{"formula": "LiAc4HgGe2", "sg": "R-3m", "xc": "PET-MAD-S 1.6 (machine-learned potential)", "GH [GPa]": 7.60, "Young's modulus (Voigt–Reuss–Hill average) [GPa]": 21.55, "elastic stiffness constant C11 [GPa]": 65.08, "elastic stiffness constant C12 [GPa]": 38.97, "elastic stiffness constant C13 [GPa]": 34.16, "elastic stiffness constant C33 [GPa]": 53.81}
{"formula": "GaAl7", "sg": "P4/mmm", "xc": "PET-OMAD-S (machine-learned potential)", "GH [GPa]": 29.80, "Young's modulus (Voigt–Reuss–Hill average) [GPa]": 79.35, "elastic stiffness constant C11 [GPa]": 121.0, "elastic stiffness constant C12 [GPa]": 53.07, "elastic stiffness constant C13 [GPa]": 61.94, "elastic stiffness constant C33 [GPa]": 110.9}
{"formula": "TiMo₂AlCo₈", "sg": "P3m1", "xc": "SevenNet-l3i5 (machine-learned potential)", "GH [GPa]": 65.41, "Young's modulus (Voigt–Reuss–Hill average) [GPa]": 178.4, "elastic stiffness constant C11 [GPa]": 347.2, "elastic stiffness constant C12 [GPa]": 171.7, "elastic stiffness constant C13 [GPa]": 157.5, "elastic stiffness constant C33 [GPa]": 302.9}
{"formula": "zinc-blende BP", "sg": "F-43m", "xc": "PET-OMAD-S (machine-learned potential)", "GH [GPa]": 133.7, "Young's modulus (Voigt–Reuss–Hill average) [GPa]": 313.4, "elastic stiffness constant C11 [GPa]": 300.2, "elastic stiffness constant C12 [GPa]": 89.26, "elastic stiffness constant C44 [GPa]": 156.6, "νH": 0.173, "lab value": "shear modulus = 136 GPa, Young's modulus = 324 GPa, C11 = 315 GPa (zincblende), C12 = 100 GPa (293 K), C44 = 160 GPa (zincblende, 298 K, Brillouin scattering), Poisson's ratio = 0.19"}
{"formula": "YGaAl₂N₄", "sg": "P-42m", "xc": "SevenNet-0+D3(BJ) (machine-learned potential)", "GH [GPa]": 57.53, "Young's modulus (Voigt–Reuss–Hill average) [GPa]": 154.6, "elastic stiffness constant C11 [GPa]": 210.7, "elastic stiffness constant C12 [GPa]": 139.0, "elastic stiffness constant C13 [GPa]": 140.3, "elastic stiffness constant C33 [GPa]": 227.2}
{"formula": "ZrV₅CN₅", "sg": "P3m1", "xc": "PET-MAD-S 1.6 (machine-learned potential)", "GH [GPa]": 179.3, "Young's modulus (Voigt–Reuss–Hill average) [GPa]": 441.5, "elastic stiffness constant C11 [GPa]": 534.9, "elastic stiffness constant C12 [GPa]": 178.8, "elastic stiffness constant C13 [GPa]": 101.0, "elastic stiffness constant C33 [GPa]": 631.9}
{"formula": "In₂GaSb₃", "sg": "I-4m2", "xc": "PBE", "remark": "doubtful", "GH [GPa]": 20.44, "Young's modulus (Voigt–Reuss–Hill average) [GPa]": 52.19, "elastic stiffness constant C11 [GPa]": 68.05, "elastic stiffness constant C12 [GPa]": 19.29, "elastic stiffness constant C13 [GPa]": 29.00, "elastic stiffness constant C33 [GPa]": 59.75}
{"formula": "Mg2CdZnO4", "sg": "P4mm", "xc": "SevenNet-l3i5 (machine-learned potential)", "GH [GPa]": 46.73, "Young's modulus (Voigt–Reuss–Hill average) [GPa]": 125.1, "elastic stiffness constant C11 [GPa]": 256.3, "elastic stiffness constant C12 [GPa]": 90.40, "elastic stiffness constant C13 [GPa]": 116.5, "elastic stiffness constant C33 [GPa]": 116.4}
{"formula": "Mn3Ga", "sg": "Pm-3n", "xc": "SevenNet-l3i5 (machine-learned potential)", "remark": "not the ground state", "GH [GPa]": 71.52, "Young's modulus (Voigt–Reuss–Hill average) [GPa]": 193.6, "elastic stiffness constant C11 [GPa]": 324.9, "elastic stiffness constant C12 [GPa]": 168.3, "elastic stiffness constant C44 [GPa]": 67.34, "νH": 0.354}
{"formula": "SnZnSe₂", "sg": "I4/mcm", "xc": "PET-OMAD-S (machine-learned potential)", "remark": "doubtful", "GH [GPa]": 8.43, "Young's modulus (Voigt–Reuss–Hill average) [GPa]": 24.23, "elastic stiffness constant C11 [GPa]": 79.70, "elastic stiffness constant C12 [GPa]": 78.23, "elastic stiffness constant C13 [GPa]": 36.59, "elastic stiffness constant C33 [GPa]": 114.6}
{"formula": "Al3Te4", "sg": "Fd-3m", "xc": "MACE-MPA-0 (machine-learned potential)", "GH [GPa]": 21.19, "Young's modulus (Voigt–Reuss–Hill average) [GPa]": 55.78, "elastic stiffness constant C11 [GPa]": 66.06, "elastic stiffness constant C12 [GPa]": 42.99, "elastic stiffness constant C44 [GPa]": 31.80, "νH": 0.317}
{"formula": "Li₂BiNbO₆", "sg": "P4/m", "xc": "SevenNet-l3i5 (machine-learned potential)", "GH [GPa]": 62.94, "Young's modulus (Voigt–Reuss–Hill average) [GPa]": 159.8, "elastic stiffness constant C11 [GPa]": 174.7, "elastic stiffness constant C12 [GPa]": 105.0, "elastic stiffness constant C13 [GPa]": 36.70, "elastic stiffness constant C33 [GPa]": 344.5}
{"formula": "Sn₃Si₄Ge₇", "sg": "R3m", "case": "R3m order with 29% unlike pairs", "xc": "MACE-MPA-0 (machine-learned potential)", "GH [GPa]": 27.90, "Young's modulus (Voigt–Reuss–Hill average) [GPa]": 73.00, "elastic stiffness constant C11 [GPa]": 103.8, "elastic stiffness constant C12 [GPa]": 44.64, "elastic stiffness constant C13 [GPa]": 40.99, "elastic stiffness constant C33 [GPa]": 110.8}
{"formula": "Cs₂PbF₆", "sg": "Fm-3m", "xc": "PET-MAD-S 1.6 (machine-learned potential)", "GH [GPa]": 13.25, "Young's modulus (Voigt–Reuss–Hill average) [GPa]": 30.84, "elastic stiffness constant C11 [GPa]": 31.57, "elastic stiffness constant C12 [GPa]": 7.13, "elastic stiffness constant C44 [GPa]": 13.99, "νH": 0.164}
{"formula": "Al₃PAs₂", "sg": "Imm2", "xc": "PET-OMAD-S (machine-learned potential)", "GH [GPa]": 37.45, "Young's modulus (Voigt–Reuss–Hill average) [GPa]": 95.79, "νH": 0.279, "hardness (Vickers, empirical estimate) [GPa]": 5.655, "longitudinal sound speed in the polycrystalline material [km/s]": 6.093, "aggregate shear-wave velocity VS [km/s]": 3.375}
{"formula": "cubic TiAl₃", "xc": "PET-OMat-S (machine-learned potential)", "GH [GPa]": 64.46, "Young's modulus (Voigt–Reuss–Hill average) [GPa]": 159.4, "elastic stiffness constant C11 [GPa]": 172.3, "elastic stiffness constant C12 [GPa]": 65.33, "elastic stiffness constant C44 [GPa]": 73.03, "νH": 0.237, "lab value": "TiAl3 (I4/mmm): Poisson's ratio = 0.18; TiAl3 (tI8, I4/mmm): shear modulus = 93 GPa (polycrystal, average of single-crystal constants); TiAl3 (I4/mmm): Young's modulus = 220 GPa (nanoindentation)"}
{"formula": "zinc-blende GaN", "sg": "F-43m", "xc": "PBEsol", "GH [GPa]": 105.7, "Young's modulus (Voigt–Reuss–Hill average) [GPa]": 267.0, "elastic stiffness constant C11 [GPa]": 270.4, "elastic stiffness constant C12 [GPa]": 147.1, "elastic stiffness constant C44 [GPa]": 151.6, "lab value": "C11 = 285 GPa (4.7 K, picosecond acoustics); GaN (F-43m): Young's modulus = 293 GPa (film, Berkovich nanoindentation), C12 = 149 GPa (film, 515 nm, 295 K, surface Brillouin scattering), C44 = 157.7 GPa (film, 515 nm, 295 K, surface Brillouin scattering); GaN (hexagonal, P63mc): shear modulus = 121 GPa (Voigt average of measured single-crystal stiffnesses)"}
{"formula": "CuMnO₂", "sg": "P4/mmm", "xc": "CHGNet 0.3.0 (machine-learned potential)", "GH [GPa]": 37.33, "Young's modulus (Voigt–Reuss–Hill average) [GPa]": 102.6, "frequency of the highest optical mode at Γ in the computed cell [1/cm]": 511.5, "νH": 0.374, "longitudinal sound speed in the polycrystalline material [km/s]": 5.566, "aggregate shear-wave velocity VS [km/s]": 2.500}
{"formula": "wurtzite AlSb", "xc": "WC", "GH [GPa]": 28.76, "Young's modulus (Voigt–Reuss–Hill average) [GPa]": 73.42, "elastic stiffness constant C11 [GPa]": 96.97, "elastic stiffness constant C12 [GPa]": 37.57, "elastic stiffness constant C13 [GPa]": 27.76, "lab value": "AlSb (F-43m): shear modulus = 32.5 GPa (isotropic average), Young's modulus = 83 GPa (polycrystal, 298 K)"}
{"formula": "Heusler MnCo₂Si", "xc": "PET-OMat-S (machine-learned potential)", "GH [GPa]": 96.44, "Young's modulus (Voigt–Reuss–Hill average) [GPa]": 250.7, "elastic stiffness constant C11 [GPa]": 280.1, "elastic stiffness constant C12 [GPa]": 173.3, "elastic stiffness constant C44 [GPa]": 143.2, "νH": 0.300}
{"formula": "FeCo₂Pd", "sg": "P4mm", "xc": "SevenNet-0 (machine-learned potential)", "GH [GPa]": 56.19, "Young's modulus (Voigt–Reuss–Hill average) [GPa]": 136.3, "elastic stiffness constant C11 [GPa]": 156.1, "elastic stiffness constant C12 [GPa]": 21.52, "elastic stiffness constant C13 [GPa]": 63.95, "elastic stiffness constant C33 [GPa]": 101.7}
{"formula": "InGaTe₂", "sg": "P-6m2", "xc": "PBE+D3(BJ)", "GH [GPa]": 15.17, "Young's modulus (Voigt–Reuss–Hill average) [GPa]": 37.85, "elastic stiffness constant C11 [GPa]": 60.05, "elastic stiffness constant C12 [GPa]": 18.11, "elastic stiffness constant C13 [GPa]": 11.88}
{"formula": "CdPtCl₆", "sg": "R-3", "xc": "SevenNet-l3i5 (machine-learned potential)", "GH [GPa]": 11.42, "Young's modulus (Voigt–Reuss–Hill average) [GPa]": 30.35, "elastic stiffness constant C11 [GPa]": 44.30, "elastic stiffness constant C12 [GPa]": 19.49, "elastic stiffness constant C13 [GPa]": 22.40, "elastic stiffness constant C33 [GPa]": 48.53}
{"formula": "cubic perovskite PbSnO₃", "sg": "Pm-3m", "xc": "PBE", "GH [GPa]": 79.68, "Young's modulus (Voigt–Reuss–Hill average) [GPa]": 201.3, "elastic stiffness constant C11 [GPa]": 267.1, "elastic stiffness constant C12 [GPa]": 78.90, "elastic stiffness constant C44 [GPa]": 71.31}